{"formula": "orthorhombic O2Rb2Sn", "sg": "P212121, No. 19", "xc": "r²SCAN+rVV10", "density ρ [g/cc]": 4.53, "energy above the lowest-energy combination of other phases [meV/atom]": -24, "cohesive energy [eV atom⁻¹]": 3.73}
{"formula": "cubic B3LiN6Sr4", "sg": "Im-3m, No. 229", "xc": "GGA-PBE", "calculated bandgap energy [eV]": 2.10}
{"formula": "orthorhombic N4V5Zr3", "sg": "Pmm2, No. 25", "case": "no spin", "xc": "GGA-PBE", "density ρ [g/cc]": 6.57, "cohesive energy [eV atom⁻¹]": 6.61, "electronic DOS g(EF) [per eV per atom]": 0.57}
{"formula": "tetragonal GeMgMn", "sg": "P4/nmm, No. 129", "xc": "r²SCAN+rVV10", "maximum atomic magnetic moment μ_max [μB]": 3.55, "spontaneous magnetization [T]": 0.00, "absolute DOS spin polarization at EF [%]": 0.0, "lowest energy among non-FM spin configurations, referenced to FM [meV per magnetic atom]": -149, "experiment": "ordered moment = 3.3 μB (powder, for Mn, 2 K, neutron diffraction)"}
{"formula": "Zn2NCl", "sg": "P-4m2", "xc": "r²SCAN+rVV10", "density ρ [g/cc]": 4.71, "energy above the lowest-energy combination of other phases [meV/atom]": 82, "cohesive energy [eV atom⁻¹]": 2.96}
{"formula": "monoclinic Na2Ni3O6", "sg": "C2/m, No. 12", "xc": "r²SCAN+rVV10", "magnetic moment [μB per atom]": 0.00}
{"formula": "RbLiZnS2", "sg": "I-4m2", "xc": "r²SCAN+rVV10", "density ρ [g/cc]": 3.49, "energy above the lowest-energy combination of other phases [meV/atom]": -42, "cohesive energy [eV atom⁻¹]": 3.39}
{"formula": "trigonal BaI2", "sg": "P-3m1, No. 164", "xc": "r²SCAN+rVV10", "atomic volume [Å³ per atom]": 51.2, "experiment": "BaI2 (Pnma): volume = 42.18 Å³/atom (diffraction)"}
{"formula": "cubic F6In2NaSc", "sg": "Fm-3m, No. 225", "xc": "GGA-PBE", "G [GPa]": 8.7, "tensile modulus [GPa]": 24}
{"formula": "Sr2La2MoO8", "sg": "P-1", "xc": "r²SCAN", "magnetic moment [μB per atom]": 0.00}
{"formula": "orthorhombic B4PtRhV4", "sg": "Pmmm, No. 47", "xc": "r²SCAN", "magnetic moment [μB per atom]": 0.00}
{"formula": "tetragonal BeNiSi2Th", "sg": "I-4m2, No. 119", "xc": "r²SCAN", "density ρ [g/cc]": 7.62, "cohesive energy [eV atom⁻¹]": 5.42, "electronic DOS g(EF) [per eV per atom]": 0.228}